Simulation summary

Y2GeTe4 (space group R-3m) by r2SCAN+rVV10 -> volume per atom 32.3 Å³/atom
cesium barium tantalum oxide (Cs5Ba4Ta4O16) (space group Cmmm) by r2SCAN+rVV10 -> volume per atom 20.9 Å³/atom
PbIF (space group P4/nmm) by r2SCAN+rVV10 -> volume per atom 26.3 Å³/atom [experimental value: volume = 26.33 Å³/atom (293 K, diffraction)]
Mo5SiAs2 (space group I4/mcm) by r²SCAN -> volume per atom 14.8 Å³/atom
lead tin oxide (Pb2SnO4) (space group P42/mbc) by r²SCAN -> volume per atom 17.6 Å³/atom
tantalum indium carbide (Ta2In2C) (space group P63/mmc) by r²SCAN -> volume per atom 17.5 Å³/atom
MnNiAl2 intermetallic (space group I4/mmm) by r²SCAN -> volume per atom 12.7 Å³/atom
Hf4Au2Zn intermetallic (space group I4/mmm) by r²SCAN -> volume per atom 19.4 Å³/atom
Sr9Lu3ScGa2O18 (space group P-3c1) by r²SCAN -> volume per atom 14.3 Å³/atom
yttrium hafnium nitride (Y11Hf16N28) (space group R-3m) by r²SCAN -> volume per atom 12.8 Å³/atom
tantalum indium nitride (Ta9In3N4) (space group P-31m) by r²SCAN -> volume per atom 15.3 Å³/atom
cesium titanium fluoride (Cs3TiF7) (space group P4/mbm) by r2SCAN+rVV10 -> volume per atom 19.6 Å³/atom [experimental value: volume = 20.60 Å³/atom (diffraction)]
zinc tantalum oxide (ZnTaO3) (space group P-1) by r²SCAN -> volume per atom 13.7 Å³/atom
copper titanium ruthenium oxide (CuTiRuO6) (space group Pna21) by r²SCAN -> volume per atom 10.1 Å³/atom
strontium indium sulfide (Sr2In2S3) (space group I213) by r2SCAN+rVV10 -> volume per atom 26.7 Å³/atom
BaAu2GeS4 (space group I222) by r²SCAN -> volume per atom 25.4 Å³/atom
KLi2AgP2O7 (space group C2/c) by r2SCAN+rVV10 -> volume per atom 12.9 Å³/atom
BaSr(CN2)2 (space group R-3m) by HSEsol -> volume per atom 18.3 Å³/atom
gold oxide (AuO2) (space group P42/mnm) by r2SCAN+rVV10 -> volume per atom 11.7 Å³/atom
magnesium mercury aluminum selenide (Mg4HgAl2Se8) (space group P2) by r²SCAN -> volume per atom 26.2 Å³/atom
CoNiPt2 intermetallic (space group P4/mmm) by r²SCAN -> volume per atom 13.2 Å³/atom
hafnium telluride (Hf5Te3) (space group P63/mcm) by r²SCAN -> volume per atom 21.7 Å³/atom
titanium iridium tin oxide (Ti13Ir8Sn3O4) (space group R-3m) by r²SCAN -> volume per atom 14.4 Å³/atom
nickel zinc silicide (Ni5Zn4Si2) (space group Immm) by r²SCAN -> volume per atom 12.0 Å³/atom